MoS2 in P6_3/mmc by HSE06+D3 -> highest vibration at Γ, without the longitudinal shift, in HSE06 506 cm⁻¹, share of the strongest infrared line in the strength of all, in HSE06 85 %, strength of the strongest infrared line in HSE06 60 km/mol per formula unit, strength per volume of all the infrared lines in HSE06 1.41 km/mol per Å³, frequency of the strongest infrared line in HSE06 409 cm⁻¹ [experiment: highest zone-centre phonon = 470 cm⁻¹ (300 K, infrared reflectivity)]
KAg2SbS4 in I-42m by HSE06 hybrid DFT -> highest vibration at Γ, without the longitudinal shift, in HSE06 383 cm⁻¹, strength of the strongest infrared line in HSE06 448 km/mol per formula unit, strength per volume of all the infrared lines in HSE06 7.45 km/mol per Å³, share of the strongest infrared line in the strength of all, in HSE06 29 %
CaLa(O2)2F in Cm by HSE06 hybrid DFT -> highest vibration at Γ, without the longitudinal shift, in HSE06 1000 cm⁻¹, scattering efficiency of the strongest Raman line above 50 cm⁻¹ in HSE06 78.6 10⁻⁹ per cm and steradian, scattering efficiency of all the Raman lines above 50 cm⁻¹, longitudinal ones aside, in HSE06 230.1 10⁻⁹ per cm and steradian, share of the strongest Raman line in the spectrum's area, in HSE06 34 %, frequency of the strongest Raman line in HSE06 1000 cm⁻¹
Cu2ZnNiO4 in C2/m by HSE06 hybrid DFT -> highest vibration at Γ, without the longitudinal shift, in HSE06 616 cm⁻¹, strength of the strongest infrared line in HSE06 1533 km/mol per formula unit, strength per volume of all the infrared lines in HSE06 56.65 km/mol per Å³, share of the strongest infrared line in the strength of all, in HSE06 35 %, frequency of the strongest infrared line in HSE06 443 cm⁻¹
spinel Ni2GeO4 by HSE06 hybrid DFT -> highest vibration at Γ, without the longitudinal shift, in HSE06 770 cm⁻¹, strength of the strongest infrared line in HSE06 1945 km/mol per formula unit, strength per volume of all the infrared lines in HSE06 57.65 km/mol per Å³, share of the strongest infrared line in the strength of all, in HSE06 48 %, frequency of the strongest infrared line in HSE06 663 cm⁻¹
Y6BeI12 in P-1 by HSE06+D3 (remark: relaxed again to a volume 10% smaller than its try's) -> highest vibration at Γ, without the longitudinal shift, in HSE06 497 cm⁻¹, share of the strongest infrared line in the strength of all, in HSE06 28 %, strength of the strongest infrared line in HSE06 2287 km/mol per formula unit, strength per volume of all the infrared lines in HSE06 12.13 km/mol per Å³
SrCaMn2Bi2H2 in Pmma by HSE06 hybrid DFT -> highest vibration at Γ, without the longitudinal shift, in HSE06 894 cm⁻¹, strength of the strongest infrared line in HSE06 6300 km/mol per formula unit, strength per volume of all the infrared lines in HSE06 73.87 km/mol per Å³, share of the strongest infrared line in the strength of all, in HSE06 48 %, frequency of the strongest infrared line in HSE06 773 cm⁻¹
VSe in P6_3/mmc by HSE06 hybrid DFT -> highest vibration at Γ, without the longitudinal shift, in HSE06 260 cm⁻¹, strength of the strongest infrared line in HSE06 122 km/mol per formula unit, strength per volume of all the infrared lines in HSE06 6.02 km/mol per Å³, share of the strongest infrared line in the strength of all, in HSE06 54 %
AgCr(SeO3)2 in R-3 by HSE06 hybrid DFT -> highest vibration at Γ, without the longitudinal shift, in HSE06 876 cm⁻¹, strength of the strongest infrared line in HSE06 4489 km/mol per formula unit, strength per volume of all the infrared lines in HSE06 56.92 km/mol per Å³, share of the strongest infrared line in the strength of all, in HSE06 60 %, frequency of the strongest infrared line in HSE06 729 cm⁻¹
BeZr6Cl12 in R-3 by HSE06 hybrid DFT -> highest vibration at Γ, without the longitudinal shift, in HSE06 720 cm⁻¹, scattering efficiency of the strongest Raman line above 50 cm⁻¹ in HSE06 1983.9 10⁻⁹ per cm and steradian, scattering efficiency of all the Raman lines above 50 cm⁻¹, longitudinal ones aside, in HSE06 5921.8 10⁻⁹ per cm and steradian, share of the strongest Raman line in the spectrum's area, in HSE06 34 %, frequency of the strongest Raman line in HSE06 215 cm⁻¹
stannite-type Ag2ZnGeS4 by HSE06 hybrid DFT -> highest vibration at Γ, without the longitudinal shift, in HSE06 384 cm⁻¹, strength of the strongest infrared line in HSE06 732 km/mol per formula unit, strength per volume of all the infrared lines in HSE06 11.28 km/mol per Å³, share of the strongest infrared line in the strength of all, in HSE06 37 %, frequency of the strongest infrared line in HSE06 362 cm⁻¹
Na2NiHfO4 in P2/c by HSE06 hybrid DFT -> highest vibration at Γ, without the longitudinal shift, in HSE06 654 cm⁻¹, scattering efficiency of the strongest Raman line above 50 cm⁻¹ in HSE06 39.7 10⁻⁹ per cm and steradian, scattering efficiency of all the Raman lines above 50 cm⁻¹, longitudinal ones aside, in HSE06 102.2 10⁻⁹ per cm and steradian, share of the strongest Raman line in the spectrum's area, in HSE06 39 %, frequency of the strongest Raman line in HSE06 645 cm⁻¹
ICl3 in Pnma by HSE06+D3 -> highest vibration at Γ, without the longitudinal shift, in HSE06 380 cm⁻¹
Mn5H2F8 in C2/m by HSE06 hybrid DFT -> highest vibration at Γ, without the longitudinal shift, in HSE06 1136 cm⁻¹
Ca6SnO8 in Fm-3m by HSE06 hybrid DFT -> highest vibration at Γ, without the longitudinal shift, in HSE06 557 cm⁻¹, strength of the strongest infrared line in HSE06 4987 km/mol per formula unit, strength per volume of all the infrared lines in HSE06 44.47 km/mol per Å³, share of the strongest infrared line in the strength of all, in HSE06 52 %, frequency of the strongest infrared line in HSE06 298 cm⁻¹
RbPrCdSe3 in Cmcm by HSE06 hybrid DFT -> highest vibration at Γ, without the longitudinal shift, in HSE06 202 cm⁻¹, strength of the strongest infrared line in HSE06 386 km/mol per formula unit, strength per volume of all the infrared lines in HSE06 5.32 km/mol per Å³, share of the strongest infrared line in the strength of all, in HSE06 37 %
BaLaSbTe in R3m by HSE06 hybrid DFT -> highest vibration at Γ, without the longitudinal shift, in HSE06 136 cm⁻¹, strength of the strongest infrared line in HSE06 608 km/mol per formula unit, strength per volume of all the infrared lines in HSE06 6.41 km/mol per Å³, share of the strongest infrared line in the strength of all, in HSE06 61 %, frequency of the strongest infrared line in HSE06 110 cm⁻¹
marcasite LiO2 by HSE06 hybrid DFT -> highest vibration at Γ, without the longitudinal shift, in HSE06 1315 cm⁻¹, strength of the strongest infrared line in HSE06 236 km/mol per formula unit, strength per volume of all the infrared lines in HSE06 24.10 km/mol per Å³, share of the strongest infrared line in the strength of all, in HSE06 35 %
Tl4RuF6 in R-3c by HSE06 hybrid DFT -> highest vibration at Γ, without the longitudinal shift, in HSE06 402 cm⁻¹, strength of the strongest infrared line in HSE06 598 km/mol per formula unit, strength per volume of all the infrared lines in HSE06 10.30 km/mol per Å³, share of the strongest infrared line in the strength of all, in HSE06 26 %, frequency of the strongest infrared line in HSE06 366 cm⁻¹
InSBr in Pbca by HSE06+D3 (remark: relaxed again to a c axis 18% shorter than its try's) -> highest vibration at Γ, without the longitudinal shift, in HSE06 338 cm⁻¹, share of the strongest infrared line in the strength of all, in HSE06 38 %, strength of the strongest infrared line in HSE06 217 km/mol per formula unit, strength per volume of all the infrared lines in HSE06 6.87 km/mol per Å³, frequency of the strongest infrared line in HSE06 291 cm⁻¹
Ba4RuO6 in R-3c by HSE06 hybrid DFT -> highest vibration at Γ, without the longitudinal shift, in HSE06 555 cm⁻¹, strength of the strongest infrared line in HSE06 2518 km/mol per formula unit, strength per volume of all the infrared lines in HSE06 44.17 km/mol per Å³, share of the strongest infrared line in the strength of all, in HSE06 30 %, frequency of the strongest infrared line in HSE06 409 cm⁻¹
CuCd2InS4 in I-4 by HSE06 hybrid DFT -> highest vibration at Γ, without the longitudinal shift, in HSE06 322 cm⁻¹, strength of the strongest infrared line in HSE06 1027 km/mol per formula unit, strength per volume of all the infrared lines in HSE06 11.15 km/mol per Å³, share of the strongest infrared line in the strength of all, in HSE06 49 %, frequency of the strongest infrared line in HSE06 230 cm⁻¹
Tl3BSe3 in P6_3/m by HSE06 hybrid DFT -> highest vibration at Γ, without the longitudinal shift, in HSE06 728 cm⁻¹, strength of the strongest infrared line in HSE06 486 km/mol per formula unit, strength per volume of all the infrared lines in HSE06 2.71 km/mol per Å³, share of the strongest infrared line in the strength of all, in HSE06 55 %, frequency of the strongest infrared line in HSE06 727 cm⁻¹
P4Se5 in Pna2_1 by HSE06+D3 -> highest vibration at Γ, without the longitudinal shift, in HSE06 519 cm⁻¹, share of the strongest infrared line in the strength of all, in HSE06 25 %, strength of the strongest infrared line in HSE06 272 km/mol per formula unit, strength per volume of all the infrared lines in HSE06 4.86 km/mol per Å³, frequency of the strongest infrared line in HSE06 518 cm⁻¹
B2O3 in P2_12_12_1 by HSE06+D3 -> highest vibration at Γ, without the longitudinal shift, in HSE06 1553 cm⁻¹, share of the strongest infrared line in the strength of all, in HSE06 32 %, strength of the strongest infrared line in HSE06 1632 km/mol per formula unit, strength per volume of all the infrared lines in HSE06 81.50 km/mol per Å³, frequency of the strongest infrared line in HSE06 1288 cm⁻¹
Zn2BeO3 in Cmc2_1 by HSE06+D3 -> highest vibration at Γ, without the longitudinal shift, in HSE06 762 cm⁻¹, share of the strongest infrared line in the strength of all, in HSE06 20 %, strength of the strongest infrared line in HSE06 761 km/mol per formula unit, strength per volume of all the infrared lines in HSE06 64.47 km/mol per Å³, frequency of the strongest infrared line in HSE06 729 cm⁻¹
Nd2NiO4 in P42/ncm by HSE06 hybrid DFT -> highest vibration at Γ, without the longitudinal shift, in HSE06 709 cm⁻¹, scattering efficiency of the strongest Raman line above 50 cm⁻¹ in HSE06 90.6 10⁻⁹ per cm and steradian, scattering efficiency of all the Raman lines above 50 cm⁻¹, longitudinal ones aside, in HSE06 387.5 10⁻⁹ per cm and steradian, share of the strongest Raman line in the spectrum's area, in HSE06 23 %
2H-CuScO2 in P6_3/mmc by HSE06 hybrid DFT -> highest vibration at Γ, without the longitudinal shift, in HSE06 747 cm⁻¹, strength of the strongest infrared line in HSE06 2000 km/mol per formula unit, strength per volume of all the infrared lines in HSE06 55.92 km/mol per Å³, share of the strongest infrared line in the strength of all, in HSE06 70 %, frequency of the strongest infrared line in HSE06 352 cm⁻¹
Sr2HfO4 in Pbam by HSE06 hybrid DFT -> highest vibration at Γ, without the longitudinal shift, in HSE06 647 cm⁻¹, strength of the strongest infrared line in HSE06 1621 km/mol per formula unit, strength per volume of all the infrared lines in HSE06 50.64 km/mol per Å³, share of the strongest infrared line in the strength of all, in HSE06 31 %, frequency of the strongest infrared line in HSE06 226 cm⁻¹
zinc-blende GaP in F-43m by HSE06 hybrid DFT -> highest vibration at Γ, without the longitudinal shift, in HSE06 362 cm⁻¹, strength of the strongest infrared line in HSE06 662 km/mol per formula unit, strength per volume of all the infrared lines in HSE06 16.22 km/mol per Å³, share of the strongest infrared line in the strength of all, in HSE06 100 %, frequency of the strongest infrared line in HSE06 362 cm⁻¹ [experiment: highest zone-centre phonon = 364.2 cm⁻¹ (far-infrared ellipsometry)]
AgAlP2Se6 in P-31c by HSE06+D3 (remark: relaxed again to a c axis 13% shorter than its try's) -> highest vibration at Γ, without the longitudinal shift, in HSE06 514 cm⁻¹, share of the strongest infrared line in the strength of all, in HSE06 54 %, strength of the strongest infrared line in HSE06 1194 km/mol per formula unit, strength per volume of all the infrared lines in HSE06 10.01 km/mol per Å³, frequency of the strongest infrared line in HSE06 253 cm⁻¹
SrNi2F6 in P-31m by HSE06 hybrid DFT -> highest vibration at Γ, without the longitudinal shift, in HSE06 457 cm⁻¹, strength of the strongest infrared line in HSE06 1077 km/mol per formula unit, strength per volume of all the infrared lines in HSE06 14.45 km/mol per Å³, share of the strongest infrared line in the strength of all, in HSE06 59 %, frequency of the strongest infrared line in HSE06 352 cm⁻¹